DFT-r2SCAN predicts that hexagonal Sc5Ga3 [P63/mcm] has an energy of formation of -0.59 eV/atom. In the lab, Sc5Ga3 (P63/mcm) shows a formation enthalpy of -475.2 kJ/mol (powder, 298 K, direct synthesis calorimetry).